{"compound": "Ba4Ru3O10", "space_group": "Cmce", "method": "PBE+D3", "incompressibility [GPa]": 105, "lab value": "bulk modulus 113.3 GPa (X-ray diffraction to 5.4 GPa)"}
{"compound": "Heusler Co2MnSi", "space_group": "Fm-3m", "method": "OFR2", "unit cell dimension a [Å]": 5.565, "lab value": "a = 5.659 Å (single crystal, 298 K, single-crystal X-ray diffraction)"}
{"compound": "KY(TeO3)2", "space_group": "Pnma", "method": "r2SCANh", "unit cell dimension a [Å]": 13.616, "lattice constant b [Å]": 5.998, "unit-cell parameter c [Å]": 8.586, "lab value": "a = 13.563, b = 5.991, c = 8.56 Å (298 K, diffraction, on the paper's own axes)"}
{"compound": "zincblende aluminum antimonide", "method": "r2SCAN", "stiffness matrix element C33 [GPa]": 86.2, "stiffness matrix element C44 [GPa]": 41.3, "stiffness matrix element C66 [GPa]": 41.3, "lab value": "C44 41.55 GPa (sphalerite, 300 K, ultrasonic wave propagation)"}
{"compound": "Pd2HfGa", "space_group": "Fm-3m", "method": "r2SCAN+D4", "net spin moment [μB per atom]": 0.00}
{"compound": "cubic chromium nitride", "method": "optB86b-vdW", "heat of formation [eV/atom]": -0.66, "lab value": "formation enthalpy -123.4 kJ/mol, or -0.63962 eV/atom (298 K)"}
{"compound": "rocksalt calcium sulfide", "method": "r2SCANh", "TO phonon frequency at Γ [cm⁻¹]": 230, "lab value": "zone-centre TO phonon 229 cm⁻¹"}
{"compound": "Zr2Ag", "space_group": "I4/mmm", "method": "PBEsol", "unit-cell parameter c [Å]": 11.967, "lab value": "a = 3.246, c = 12.004 Å (X-ray powder diffraction)"}
{"compound": "zincblende indium antimonide", "space_group": "F-43m", "method": "PBE", "volume per atom [Å3/atom]": 36.5, "lab value": "volume 34.12 Å³/atom (diffraction)"}
{"compound": "CdCl2-type ferrous chloride", "method": "rVV10", "heat of formation [eV/atom]": -0.89, "lab value": "formation enthalpy -342 kJ/mol, or -1.18 eV/atom (trigonal)"}
{"compound": "wurtzite zinc sulfide", "space_group": "P63mc", "system": "on the r2SCAN structure", "method": "G0W0 from r2SCAN", "calculated smallest direct gap [eV]": 3.77, "lab value": "band gap 3.91 eV (2H, 2 K, gap at Gamma)"}
{"compound": "KZn4(BO3)3", "space_group": "P2/c", "system": "on the r2SCAN structure", "method": "DD-r2SCANH with spin-orbit coupling", "calculated smallest direct gap [eV]": 6.90}
{"compound": "hcp technetium", "method": "B3LYP", "incompressibility [GPa]": 306, "lab value": "bulk modulus 288 GPa (X-ray diffraction in a diamond anvil cell to 67 GPa)"}
{"compound": "blue bronze K3Mo10O30", "method": "r2SCAN+rVV10", "net spin moment [μB per atom]": 0.00}
{"compound": "A15 Ti3Ir", "space_group": "Pm-3n", "method": "SCAN", "net spin moment [μB per atom]": 0.10}
{"compound": "La4Cu6MnS10", "space_group": "P-1", "method": "HSE06+D3", "remark": "D3 may have made this false; in its own antiferromagnetic order", "net spin moment [μB per atom]": 0.00}